Calculated properties

According to PBEsol, InGeSb (P6<sub>3</sub>mc, hexagonal) (on the lattice of InSnSb) has a lowest optical phonon at the zone centre (negative if imaginary) of 36.56 cm⁻¹.
According to PET-OMAD-S+D3(BJ) (machine-learned potential), Ga<sub>2</sub>AlNP<sub>2</sub> (Imm2, orthorhombic) has a lowest optical phonon at the zone centre (negative if imaginary) of 91.53 cm⁻¹.
At the r2SCAN level, Y<sub>2</sub>HfAs<sub>3</sub> (P-3m1, trigonal) shows a resistivity at 300 K of 26 μΩ cm.
According to PBEsol, MgIn2HfO6 (R3) (-1.5% uniaxial strain along [11-20]) has an energy relative to the unstrained cell of 1.629 meV/atom and a uniaxial stress, positive in tension of -2.843 GPa.
At the HSE06 level, BiMoN<sub>3</sub> (Pmc2<sub>1</sub>, orthorhombic) (on the lattice of YMoN3) (remark: without LO-TO splitting) shows a top optical phonon of 989 cm⁻¹.
At the DD-RSH-CAM level, Rb<sub>2</sub>GeF<sub>2</sub>Cl<sub>4</sub> (I4/mmm, tetragonal) shows a theoretical band gap of 7.2 eV.
According to PET-OMat-S (machine-learned potential), HfSnGe2O8 (P2/m) has a lowest optical phonon at the zone centre (negative if imaginary) of 94.03 cm⁻¹, a mean lattice thermal conductivity at 300 K of 13.79 W/(m K) and a mean lattice thermal conductivity at 300 K with a single isotope of each element of 14.00 W/(m K).
According to optB88-vdW, ScZrTi2P2 (I4mm) has a density of states within about 0.2 eV of the Fermi level of 0.753 states/eV per atom.
In experiments on unstrained ZrTe2 (P-3m1), the density is 6.38 g/cm³. In experiments on unstrained ZrTe2 (hexagonal, P-3m1), a = 3.952, c = 6.66 Å. According to r2SCAN+D3(BJ), 1T-ZrTe2 (P-3m1) (+4.5% uniaxial strain along [1-100]) has a lattice constant a of 4.113 Å, a lattice constant c of 6.640 Å, a density of 6.076 g/cm³, a mean distance to the nearest neighbour of 2.905 Å, a shortest distance from Zr to its first shell of neighbours of 2.905 Å and a longest distance from Zr to its first shell of neighbours of 2.939 Å.
Measurements on CuAlS2 (chalcopyrite, I-42d) find a band gap of 3.5 eV. At the PBE0 level, CuAlS<sub>2</sub> (copper aluminum disulfide) (P6<sub>3</sub>/mmc, hexagonal) shows a theoretical smallest direct gap of 3.453 eV.
According to vdW-DF2, InGa3P2As2 (P3m1) (at 4 GPa) has a lowest optical phonon at the zone centre (negative if imaginary) of 40.47 cm⁻¹.
According to HSE06, SrNbNO<sub>2</sub> (I4cm, tetragonal) has a volume of 13 Å³ per atom.
In experiments on CuSbS2 (Pnma), the volume is 20.70 Å³/atom (diffraction). At the PET-OMat-S (machine-learned potential) level, chalcostibite CuSbS2 (Pnma) shows a volume of 21 Å³ per atom.
According to optB88-vdW, Li<sub>5</sub>Pd (P-62m, hexagonal) (on the lattice of Mg5Pd) (remark: without LO-TO splitting) has a top optical phonon of 381 cm⁻¹.
At the r2SCAN level, In2Sn2BiSb (P-4m2) (remark: doubtful: the cells may differ in a second way, such as a distortion that only some of them made, so their differences needn't come from the stated change) shows a highest zone-centre vibration of the computed cell of 106.0 cm⁻¹.
According to r2SCAN, YNbO4 (P2/c) has a shortest distance from O to its first shell of neighbours of 1.857 Å and a longest distance from O to its first shell of neighbours of 1.964 Å.
According to PBEsol, Cu<sub>2</sub>MgSnSe<sub>4</sub> (copper magnesium tin selenide) (I-42m, tetragonal) has a lowest optical phonon at the zone centre (negative if imaginary) of 51.24 cm⁻¹.
According to TM, Mg2SiGeSb4 (I-4) has a volume of 30 Å³ per atom.
According to PBEsol, RuNiAgAl<sub>2</sub> (I4mm, tetragonal) (+2.25% biaxial strain in the (001) plane) has a density of states within about 0.2 eV of the Fermi level of 0.426 states/eV per atom, a Drude plasma energy (mean over directions) of 4.830 eV, a Drude plasma energy (in the basal plane) of 5.045 eV, a Drude plasma energy (along c) of 4.366 eV, a resistivity times mean free path, ρλ (mean over directions) of 12.08 10⁻¹⁶ Ω m² and a resistivity times mean free path, ρλ (in the basal plane) of 10.77 10⁻¹⁶ Ω m².
According to PBEsol, AuIn<sub>3</sub>As<sub>2</sub>Te<sub>2</sub> (P-4m2, tetragonal) has a volume of 30 Å³ per atom.
At the r2SCAN level, Al<sub>3</sub>GaC<sub>2</sub>O<sub>2</sub> (Fmm2, orthorhombic) (-1.6% uniaxial strain along [010]) shows a static permittivity of 12.
According to WC, CsKCdO<sub>2</sub> (C2/m, monoclinic) (remark: doubtful) has a hole mass (harmonic mean over directions) of 2.044 m_e.
At the PET-MAD-S 1.6 (machine-learned potential) level, Ca<sub>2</sub>TeF<sub>2</sub> (I4/mmm, tetragonal) shows a volume of 20 Å³ per atom.
At the HSE06 level, Hg<sub>7</sub>Se<sub>6</sub>Te (R3m, rhombohedral) shows an energy of formation of -0.3 eV per atom.
At the PBEsol level, ordered Hf<sub>1.5</sub>Ti<sub>0.5</sub>Pd (P4mm, tetragonal) (-1.6% biaxial strain in the (001) plane) shows a lowest optical phonon at the zone centre (negative if imaginary) of 66.41 cm⁻¹.
In the lab, unstrained FeCo2Ga (Fm-3m) shows a saturation moment per atom of 1.292 μB. At the PBEsol level, FeCo2Ga (Fm-3m) (+0.75% uniaxial strain along [111]) shows a net moment of 1.2 μB per atom.
At the r2SCAN-L level, Pb2GeSi5 (P3m1) shows an energy of formation of 0.3 eV per atom.
According to r2SCAN, SrLaSi<sub>2</sub> (Pmc2<sub>1</sub>, orthorhombic) has a density of states within about 0.2 eV of the Fermi level of 0.772 states/eV per atom.
According to r2SCAN+rVV10, YSc2GaC (P4/mmm) has an energy of formation of -0.7 eV per atom.
According to PBEsol, InTlSe<sub>2</sub> (R3m, rhombohedral) has an elastic constant C44 of -10.74 GPa.
According to PBEsol, CuPt-ordered Ga2AsSb (R3m) (+3% biaxial strain in the (0001) plane) has a density of states within about 0.2 eV of the Fermi level of 0.052 states/eV per atom, an energy relative to the unstrained cell of 17.38 meV/atom and a mean in-plane stress, positive in tension of 3.417 GPa.
According to PET-OMat-S (machine-learned potential), AgHg<sub>2</sub>AlTe<sub>4</sub> (I-42m, tetragonal) (at 3 GPa) has a volume of 32 Å³ per atom.